DFT results

[r2SCAN+D3(BJ)] ordered MoS0.5Se1.5 [P-3m1], -1.5% (0001) biaxial strain: directionally averaged hole effective mass (harmonic mean) = 1.212 m_0
[r2SCAN+SOC] Zr3Al3C5 [P63/mmc]: V/N = 12.2 Å³ per atom
[PET-OMat-S (machine-learned potential)] W2Se3Te, sheet, +3% uniaxial strain in its plane, at right angles to a shortest lattice vector: strain energy Es = 8.531 meV per atom, 2D uniaxial stress σ (positive in tension) = 2.732 N/m
[PBE+U] BaCoFeF7 [C2]: lattice parameter a = 10.98 Å, b = 10.04 Å, cell parameter along the c axis = 5.689 Å, ∠(a, c) of the conventional cell = 117.8 deg
[vdW-DF2] Pb2ZrSnO6 [Cm]: V/N = 15.8 Å³ per atom
[PBE] CaYScTe2Se2 [P2/m] (remark: doubtful: it includes the strain energy of another functional's geometry): formation energy from the elements = -1.62 eV per atom
[PBEsol] beta-disodium disulfide: conduction-band effective mass = 0.44 m_0
[PET-OMAD-S (machine-learned potential)] IrPt2PdSi4 [Pm] (remark: without LO-TO splitting): highest phonon wavenumber at q = 0 (without LO–TO splitting) = 415 cm-1
[LDA] Ga2ScB3As6 [P3m1]: formation energy from the elements = 0.04 eV per atom
[CHGNet 0.3.0 (machine-learned potential)] HfZrTi2O8 [C222], +1% (100) biaxial strain: strain energy Es = 1.149 meV per atom, average in-plane normal stress (+ tensile, − compressive) = 1.433 GPa
[r²SCAN] NbRuCuAl [Pmmm], +2.4% (001) biaxial strain: largest Al–ligand distance in the first coordination shell = 2.692 Å, strain along the (001) plane normal = -1.609 %
[PBE] L12 Pd3Au [Pm-3m], +2% biaxial strain in the (110) plane: V/N = 16.3 Å³ per atom
[HSE06@PBE] CsKGe2Br6 [Pm], -3% strain along the [100] axis, no transverse cell relaxation: theoretical minimum vertical band gap = 3.952 eV
[MACE-MPA-0 (machine-learned potential)] HgZnSeTe [R3m], -3% axial strain in the [0001] direction: V/N = 29.8 Å³ per atom
[MACE-MPA-0 (machine-learned potential)] NaLaRu2O6 [Amm2]: V/N = 12.1 Å³ per atom
[MACE-MPA-0+D3(BJ) (machine-learned potential)] Rb2SnCl6 [Fm-3m]: formation energy from the elements = -1.76 eV per atom; vs experimental value: formation enthalpy = -1529 kJ/mol, or -1.761 eV/atom (powder, 298 K, solution calorimetry)
[PET-OMat-S (machine-learned potential)] Fe9Ga2Ge [I4/mmm]: formation energy from the elements = -0.09 eV per atom
[r2SCAN+rVV10] lead zirconium oxide (PbZrO3) [P4mm]: theoretical minimum vertical band gap = 3.017 eV
[PET-OMat-S (machine-learned potential)] MnFe2Pd3Ni6 [Pmm2], +2.4% (001) biaxial strain, out-of-plane dimension fixed: strain energy Es = 15.72 meV per atom, average in-plane normal stress (+ tensile, − compressive) = 7.875 GPa
[PBE] InGaBSb3 [Cm], -1% axial strain in the [010] direction: V/N = 27.4 Å³ per atom
[r²SCAN] BaZnF4 [Cmc21], +1% uniaxial strain along [100], other dimensions held: lowest ω_opt(Γ) (< 0 if imaginary) = 52.38 cm-1, mean electronic dielectric constant ε∞ = 2.401, static refractive index n(0) averaged over directions = 1.550; vs experimental value: unstrained BaZnF4 (Cmc21): refractive index = 1.499 (at 1060 nm, least principal value)
[r²SCAN] tantalum(IV) selenide (TaSe2), nanosheet, uniaxially strained by -1.5% along a shortest lattice vector: DOS within ~0.2 eV of EF = 0.755 states/eV per atom
[r²SCAN] PbSn [R-3m]: DOS within ~0.2 eV of EF = 0.501 states/eV per atom, mean carrier speed at the Fermi energy = 13.62 10⁵ m/s
[PBEsol] hexagonal lithium iodide, -2.25% (0001) biaxial strain, out-of-plane dimension fixed: conduction-band effective mass = 0.33 m_0
[vdW-DF-C09] elemental iron (Fe) [I4/mmm], +1% (001) biaxial strain: total magnetic moment per atom = 0.00 μB/atom; vs experimental value: Fe (bct, I4/mmm): saturation moment per atom = 2.2 μB (40 K, 0.8 nm film on MgO(001), Au capped, polarised neutron reflection)
[PBEsol] lead monoxide (PbO), nanosheet: theoretical minimum vertical band gap = 2.651 eV
[HSE06] BaPbTi2O6 [Pmm2], -3% (100) biaxial strain: theoretical minimum vertical band gap = 3.946 eV
[PET-OMAD-S (machine-learned potential)] PtAgPb [Imma] (remark: doubtful: it relaxed to a cell whose proportions differ from the given one's by over 8%): lowest ω_opt(Γ) (< 0 if imaginary) = -50.52 cm-1
[PW91] WMoN2 [P-3m1], +3% uniaxial strain along [0001], other dimensions held: DOS within ~0.2 eV of EF = 0.489 states/eV per atom, mean carrier speed at the Fermi energy = 6.871 10⁵ m/s
[PBE] Nb2MoN3 [P-6m2], -3% axial strain in the [1-100] direction: DOS within ~0.4 eV of EF = 0.363 states/eV per atom
[PET-OMAD-S (machine-learned potential)] Li2BaGa2 [I4/mmm]: bulk elastic modulus = 27 GPa
[r²SCAN] high cristobalite (silicon dioxide): V/N = 16.9 Å³ per atom; vs experimental value: volume = 15.04 Å³/atom (diffraction)